Within PET-OMAD-S (machine-learned potential), CdGeP2 chalcopyrite is found to have an elastic constant C44 of 42.97 GPa, a Poisson's ratio (Hill average) of 0.299, a longitudinal speed of sound in a polycrystal of 5.004 km/s, a transverse speed of sound in a polycrystal of 2.681 km/s and an elastic Debye temperature of 317.5 K. In experiments on it, the Debye temperature is 340 K (chalcopyrite).
Within SevenNet-l3i5 (machine-learned potential), TiMoN2 (P-6m2, No. 187) is found to have an elastic constant C44 of 48.29 GPa, a Poisson's ratio (Hill average) of 0.393, a longitudinal speed of sound in a polycrystal of 7.407 km/s, a transverse speed of sound in a polycrystal of 3.111 km/s and an elastic Debye temperature of 485.1 K.
ordered Ga0.5Sc0.5N (R-3m, No. 166) (lattice parameters set to GaAlN2 values) was studied in PET-MAD-S 1.6 (machine-learned potential), where its elastic constant C44 equals 228.2 GPa, its Poisson's ratio (Hill average) equals 0.280, its longitudinal speed of sound in a polycrystal equals 10.49 km/s, its transverse speed of sound in a polycrystal equals 5.803 km/s and its elastic Debye temperature equals 932.3 K.
Mo3Ag (Pm-3m, No. 221) was studied in DFT (r2SCAN), where its elastic constant C44 equals 159.6 GPa, its Poisson's ratio (Hill average) equals 0.327, its longitudinal speed of sound in a polycrystal equals 5.855 km/s, its transverse speed of sound in a polycrystal equals 2.970 km/s and its elastic Debye temperature equals 395.9 K.
Within PET-OMAD-S (machine-learned potential), HfNi2Si2 (I4/mmm, No. 139) is found to have an elastic constant C44 of 90.71 GPa, a Poisson's ratio (Hill average) of 0.327, a longitudinal speed of sound in a polycrystal of 5.505 km/s, a transverse speed of sound in a polycrystal of 2.793 km/s and an elastic Debye temperature of 393.8 K.
Within DFT (PBE), LiGa2 (Fm-3m, No. 225) is found to have an elastic constant C44 of 8.87 GPa, a Poisson's ratio (Hill average) of 0.406, a longitudinal speed of sound in a polycrystal of 3.150 km/s, a transverse speed of sound in a polycrystal of 1.256 km/s and an elastic Debye temperature of 161.8 K.
HfSiC2 (P3m1) was studied in PET-OMat-S (machine-learned potential), where its elastic constant C44 equals 33.17 GPa, its Poisson's ratio (Hill average) equals 0.347, its longitudinal speed of sound in a polycrystal equals 5.619 km/s, its transverse speed of sound in a polycrystal equals 2.717 km/s and its elastic Debye temperature equals 383.4 K.
ScYGaN3 (P3m1, No. 156) (lattice parameters set to ScInGaN3 values) was studied in PET-MAD-S 1.6 (machine-learned potential), where its elastic constant C44 equals 115.9 GPa, its Poisson's ratio (Hill average) equals 0.282, its longitudinal speed of sound in a polycrystal equals 8.139 km/s, its transverse speed of sound in a polycrystal equals 4.484 km/s and its elastic Debye temperature equals 668.2 K.
zircon-type LuPO4 was studied in PET-OMAD-S (machine-learned potential), where its elastic constant C44 equals 51.41 GPa, its Poisson's ratio (Hill average) equals 0.253, its longitudinal speed of sound in a polycrystal equals 5.709 km/s, its transverse speed of sound in a polycrystal equals 3.283 km/s and its elastic Debye temperature equals 477.9 K. Experiment gives LuPO4 (I41/amd) a C44 of 84.6 GPa (Brillouin scattering), a Poisson's ratio of 0.31 (Hill average of elastic constants measured by Brillouin scattering), a longitudinal speed of sound of 6.4 km/s (as a Hill average, from the elastic constants), a transverse speed of sound of 3.35 km/s (as a Hill average, from the elastic constants) and a Debye temperature of 495 K (as a Hill average, from the elastic constants).
fcc Tc was studied in DFT (PBEsol), where its elastic constant C44 equals 177.9 GPa, its Drude plasma energy (mean over directions) equals 10.63 eV, its resistivity times mean free path, ρλ (mean over directions) equals 3.434 10⁻¹⁶ Ω m², its Poisson's ratio (Hill average) equals 0.303, its longitudinal speed of sound in a polycrystal equals 6.711 km/s and its transverse speed of sound in a polycrystal equals 3.568 km/s. In experiments on Tc (hcp, P63/mmc), the Poisson's ratio is 0.316 (polycrystal, 78 K), the longitudinal speed of sound is 6220 m/s (polycrystal, 298 K) and the transverse speed of sound is 3270 m/s (polycrystal, 298 K).
NbWRhAl (P4mm, No. 99) was studied in PET-OMat-S (machine-learned potential), where its elastic constant C44 equals 3.07 GPa and its Poisson's ratio (Hill average) equals 0.459.
Within DFT (PBE), MgO (under an applied pressure of 4.5 GPa) is found to have an elastic constant C44 of 148.2 GPa, a Poisson's ratio (Hill average) of 0.195, a longitudinal speed of sound in a polycrystal of 9.805 km/s, a transverse speed of sound in a polycrystal of 6.034 km/s and an elastic Debye temperature of 942.7 K. As measured, MgO (Fm-3m) at ambient pressure has a C44 of 148 GPa (single crystal, 298 K, adiabatic), a longitudinal speed of sound of 9.71 km/s (Voigt-Reuss-Hill average of measured elastic constants), a transverse speed of sound of 6.05 km/s (298 K) and a Debye temperature of 946 K (limit as T approaches 0 K). As measured, MgO (cubic, Fm-3m) at ambient pressure has a Poisson's ratio of 0.18.